First-principles data

1. Ag₂Ga₂SeS₃ (space group No. 5): r²SCAN mass per unit volume 4.94 g cm⁻³, E_hull (compound itself excluded from the hull) 3 meV/atom, atomisation energy per atom 3.45 eV/atom
2. Y4ZrN5 (space group I4/m): r²SCAN smallest eigenvalue of the plasma frequency tensor 3.93 eV, second-largest principal plasma energy ħω_p as a fraction of the largest 0.93, solar absorption efficiency of a flat surface 57 %, luminous transmittance in daylight (10 nm film) 88 %, −Re(ε)/Im(ε) at a wavelength of 633 nm 0.00, power reflection coefficient at 633 nm 7 %
3. KRh₆B₄ (space group No. 191): r²SCAN average volume per atom 14.1 Å³ per atom
4. Nb₂Ge (space group No. 62): r²SCAN modulus of rigidity 100 GPa, elastic modulus 255 GPa
5. cubic vacancy-ordered double perovskite Rb₂SnI₆: r²SCAN magnetization M 0.00 μ_B/atom
6. zinc-blende CdTe (space group F-43m): r²SCAN r2SCAN-BTE phonon thermal conductivity at 300 K, maximised over all directions 6.11 W/(m·K)
7. LaZnSn (space group P63/mmc): r²SCAN, for the best-conducting or the mean polarisation photon energy for an interband contribution of 1 to the imaginary permittivity (light polarized along the best-conducting direction or polarization-averaged) 0.53 eV
8. Sr2TmBiO6 (space group P21/c): r²SCANh (remark: 4f levels left out) calculated band gap 3.78 eV
9. K₃LiIrO₄ (space group No. 15): HSE calculated minimum direct band gap 2.57 eV, calculated band gap in the presence of spin-orbit coupling 2.43 eV
10. TbCoSi₂ (space group No. 63): r²SCAN average volume per atom 16.1 Å³ per atom; vs observed: volume 16.27 Å³/atom (diffraction)
11. MnNi5 (space group Cmmm): r²SCAN modulus of rigidity 100 GPa, elastic modulus 256 GPa
12. Nb3B2 (space group P4/mbm): r²SCAN bulk elastic modulus 246 GPa
13. ScTe (space group P63/mmc): r²SCAN bulk elastic modulus 69 GPa
14. InSbBr₆ (space group No. 5): an independent-particle absorption spectrum (r²SCAN+rVV10, shifted to HSE06's gap) calculated offset of the absorption edge above E_g 0.40 eV, refractive-index anisotropy at 589 nm 0.057, index of refraction n for 589 nm light 2.34
15. AgAl5S8 (space group F-43m), (100) surface: r²SCAN+rVV10 γ_surf 0.58 J/m²
16. ZnAlSbTe (space group R3m), temperature: 600, carriers: electrons, doping: 19: AMSET, without screening, in r²SCAN with spin-orbit coupling S (AMSET, n_e = 10¹⁹ cm⁻³, T = 600 K) -251 μV K⁻¹